DFT results

Within MACE-MPA-0 (machine-learned potential), Cu3N (Pm-3m) (+3% uniaxial strain along [111], other dimensions held) is found to have a lowest optical phonon at the zone centre (negative if imaginary) of 83.92 cm⁻¹.

Within GGA-PBEsol, LuTaS4 (C2/c) (+0.5% uniaxial strain along [001]) (remark: without LO-TO splitting) is found to have a highest zone-center phonon frequency of 433 cm-1.

Ga3AlP2As2 (Fmm2) was studied in DFT-LDA, where its volume equals 21.0 Å³/atom.

LiAgPtSn (F-43m) was studied in PET-OMAD-S (machine-learned potential), where its lowest optical phonon at the zone centre (negative if imaginary) equals 126.9 cm⁻¹.

CaPtAgGe2 (I-4m2) was studied in PBEsol+SOC, where its calculated band gap equals 0.00 eV.

When MgS (Fm-3m) at ambient pressure is measured, the volume is 17.61 Å³/atom (diffraction). magnesium sulfide (MgS) (P42/mnm) (pressurized to 6 GPa) was studied in mBEEF, where its volume equals 16.3 Å³/atom.

MoRu4Co (R3) ((0001) biaxial strain, ε∥ = +1.6%, ε⊥ = 0) was studied in PET-OMat-S (machine-learned potential), where its lowest optical phonon at the zone centre (negative if imaginary) equals 138.3 cm⁻¹.

Within PET-OMAD-S (machine-learned potential), CsLiZnSe2 (I-4m2) is found to have an elastic constant C44 of 18.02 GPa, a Poisson's ratio (Hill average) of 0.220, a longitudinal speed of sound in a polycrystal of 3.384 km/s, a transverse speed of sound in a polycrystal of 2.029 km/s and an elastic Debye temperature of 229.1 K.

Within GGA-PBEsol, Ca4Po3S (Pm-3m) is found to have a hole mass (harmonic mean over directions) of 0.246 m_e, a shear modulus (Hill average) of 24.68 GPa, a Young's modulus (Hill average) of 61.30 GPa, an elastic constant C11 of 90.71 GPa and an elastic constant C12 of 14.00 GPa.

Within DFT-LDA, LaYO3 (P21/m) is found to have a volume of 17.8 Å³/atom.

Within TM, CaCuIn2 (Cmcm) (at 2 GPa) is found to have a density of states within about 0.2 eV of the Fermi level of 0.295 states/eV per atom.

Within GGA-PBEsol, CaTlSbBr2Cl4 (C2) ([001] axis strained uniaxially by +3%) is found to have an energy relative to the unstrained cell of 0.802 meV/atom and a uniaxial stress, positive in tension of 0.258 GPa.

Within HSE, LuInF4 (C2/c) is found to have a calculated smallest direct gap of 3.868 eV.

germanium carbide (GeC) (P42/mnm) (using the SiC cell parameters) was studied in B1WC, where its calculated band gap equals 2.93 eV.

Within MACE-MPA-0 (machine-learned potential), AgCdAsO4 (I-4) is found to have a lowest optical phonon at the zone centre (negative if imaginary) of 27.99 cm⁻¹.

infinite-layer SrCuO2 (P4/mmm) was studied in DFT-LDA, where its density of states within about 0.2 eV of the Fermi level equals 0.170 states/eV per atom and its mean Fermi velocity equals 6.955 10⁵ m/s.

Within SevenNet-0+D3(BJ) (machine-learned potential), Bi2Sb2SeTe5 (C2/m) is found to have a formation energy of -0.23 eV/atom.

Cu2SiO3 (Cmc21) (+1.6% (100) biaxial strain) was studied in CAM-B3LYP, where its calculated smallest direct gap equals 5.900 eV.

Within PET-OMat-S (machine-learned potential), SnSi7 (Cm) ((001) biaxial strain, ε∥ = +1.6%, ε⊥ = 0) is found to have an energy relative to the unstrained cell of 6.379 meV/atom and a mean in-plane stress, positive in tension of 2.822 GPa.

As measured, unstrained Cs2PoI6 (Fm-3m) has a volume of 45.52 Å³/atom (diffraction). Within BLYP+D3, Cs2PoI6 (I4/m) (+3% biaxial strain in the (001) plane) is found to have a volume of 51.6 Å³/atom.

Cu2Al2S2TeSe (P1) was studied in LAK (remark: doubtful: it includes the strain energy of another functional's geometry), where its formation energy equals -0.77 eV/atom.

YMnCoGe2 (F222) was studied in GGA-PBEsol, where its calculated band gap equals 0.00 eV.

MoAl2 (Cmcm) was studied in GGA-PBEsol, where its formation energy equals -0.28 eV/atom.

Within GGA-PBEsol, AlBNP (P3m1) (-0.75% (0001) biaxial strain) is found to have a volume of 11.3 Å³/atom.